First-principles data

NpSe3 (P21/m, No. 11), nanosheet, layer count 1; HSE06+D3(BJ); net magnetization: 0.8 μB per atom
Ti3Ta2C4(001) surface (C2/m, No. 12), 19.6 Å slab; HSE06; calculated bandgap energy: 0.0 eV
NaTlS3 (Cm, No. 8); PBEsol; unit-cell edge length a: 8.643 Å; b-axis lattice constant: 7.011 Å; length of lattice vector c: 4.284 Å
HfNi2Ru4Zn (Amm2, No. 38); r2SCAN+rVV10; volume: 14 Å^3/atom
MgZnS2 (Pna21, No. 33), I at the S position (site 2 of 2), 1-in-16 replacement; LDA (remark: doubtful: it includes the strain energy of another functional's geometry); substitution energy E_sub: 2.7 eV
Pb2CdO2Cl2 (C2/m, No. 12); optB88-vdW; effective mass of electrons: 0.49 mₑ
BaAuSn(11-20) surface (P63/mmc, No. 194), 7.0 Å slab; r²SCAN; workfunction: 3.3 eV
τ-MnAl (P4/mmm), Ge substituting for Al, 1 in 16; HSE06 (remark: doubtful); total magnetization of the cell: 58.75 μ_B
AlB2-type TaB2 (P6/mmm, No. 191); r²SCAN; volume: 9 Å^3/atom [experiment: volume 8.93 Å³/atom (diffraction)]
Zr3Nb5C4N4 (P1, No. 1), neutral C on the N site (site 2 of 4), 32-atom simulation cell; HSE06; density of states within about 0.4 eV of the Fermi energy: 0.260 states/eV per atom
karrooite (MgTi2O5) (Cmcm, No. 63), Ir at the Ti position, 1-in-12 replacement; HSE06; substitution energy E_sub: 8.6 eV
Ag2HgGeS2Se2 (Fmm2, No. 42), Bi at the Se position, 1-in-8 replacement; MACE-MPA-0+D3(BJ) (machine-learned potential); substitution energy E_sub: 0.9 eV
In2AlSb3 (Cm); HSE06; calculated bandgap energy: 0.0 eV
In5As2P2Sb (P1, No. 1); HSE06 (remark: doubtful: it includes the strain energy of another functional's geometry); mixing enthalpy with respect to I-4 In5As4Sb and I-4 In5P4Sb: 1.512 meV atom⁻¹
Ti2SiMoC4 (P3m1, No. 156); r²SCAN; unit-cell edge length a: 3.235 Å; length of lattice vector c: 10.88 Å
Ca5AuSi2 (Fmmm, No. 69); MS-B86bl; density of states within about 0.4 eV of the Fermi energy: 0.537 states/eV per atom
HfZr3N (Pm-3m, No. 221), neutral Zr vacancy, 40-atom simulation cell; r²SCAN; avg. 1NN radial relaxation around the defect (+ outward, − inward): 0.060 Å; largest displacement of a host atom: 0.060 Å
Sc2C3N6 (C2/m, No. 12); BLYP; heat of formation: -0.8 eV atom⁻¹
TbIr2B2(100) surface (Fddd, No. 70), 4.4 Å slab; r²SCAN; calculated bandgap energy: 0.0 eV
Mg2Y3CrS8 (R-3m, No. 166), neutral S vacancy (next to 1 Mg and 3 Y), 28-site supercell, all Δμ = 0 relative to the elemental phases; PBEsol; ΔEf: 4.0 eV
Ta2WMoO11 (R3m), sheet, 1 layer; rVV10; calculated bandgap energy: 2.8 eV
RuFeSi (Cmcm); HSE06 (remark: doubtful); heat of formation: -0.4 eV atom⁻¹
Mg5RhIn2 (Amm2); r²SCAN; average distance from Mg to its 12 nearest neighbors: 3.015 Å
Rb4K4Ag4AsP3 (Cm); PBEsol (remark: doubtful); hole effective mass (harmonic mean over directions): 2.615 mₑ